DFT results

Crystal & Space group & System & Method & Cell volume per atom [A^3/atom] & measured \\
\hline
In3ZnAsTe4 & P1 & - & DFT (LDA) & 31.1 & - \\
kotulskite (palladium monotelluride) & - & under biaxial strain of +1% in the (0001) plane & TPSS & 21.9 & unstrained PdTe (P63/mmc): volume = 21.17 Å³/atom (diffraction) \\
GaBa2O3Cl & P4/nmm & - & r2SCAN+rVV10 & 17.4 & - \\
ordered In0.2Ga0.8As & Imm2 & - & GFN1-xTB (tight binding) & 24.2 & - \\
GaW2C & R3m & - & DFT-PBEsol & 13.0 & - \\
Ag4Si & I-42m & - & DFT (LDA) & 16.8 & - \\
CdO & I4/m & +1.2% uniaxial strain along [100] & DFT-PBEsol & 19.1 & unstrained CdO (Fm-3m): volume = 12.95 Å³/atom (diffraction) \\
VAu3Te4 & P-43m & - & DFT-PBEsol & 29.2 & - \\